- Heusler Ni2MnSn (Fm-3m), (110) surface, 8.4 Å film: RPBE density of states N(E) averaged over approximately EF ± 0.2 eV 0.613 states/eV per atom, spin polarization P close to the Fermi level -29.80 %, largest on-site spin moment 3.901 Bohr magnetons
- niobium monophosphide (#109), (110) slab, 7.1 Å slab: rev-vdW-DF2 computed energy gap 0.00 eV [observed: bulk NbP (non-centrosymmetric tetragonal, I41md): band gap = 0 eV (metallic, no gap)]
- Na3Ag2F5 (#71): PBE+D3(BJ) computed energy gap 0.98 eV
- ordered AlTe0.5Se0.5, As-on-Te substitution (AsTe) (site 3 of 3) in a sheet, 16.7% As-doped: PBE+D3(BJ) EA 4.96 eV
- HfNbCN (#160): rev-vdW-DF2 density of states N(E) averaged over approximately EF ± 0.4 eV 0.311 states/eV per atom
- Ru2CoAl3 (#65): SevenNet-0 (machine-learned potential) (remark: without LO-TO splitting) highest optical phonon frequency at Γ 304 cm^-1
- BaLu2Zr (#187), (11-20) slab, 5.2 Å slab: DFT (PBEsol) average nearest-neighbor distance 3.240 angstrom, geometric slab thickness excluding atomic radii 5.169 angstrom, shortest interatomic contact 2.885 angstrom
- TaMoC2 (P-6m2): DFT (PBE) elastic stiffness c33 788.4 GPa, elastic stiffness c44 157.2 GPa, Poisson's ratio from the Hill-averaged bulk and shear moduli 0.260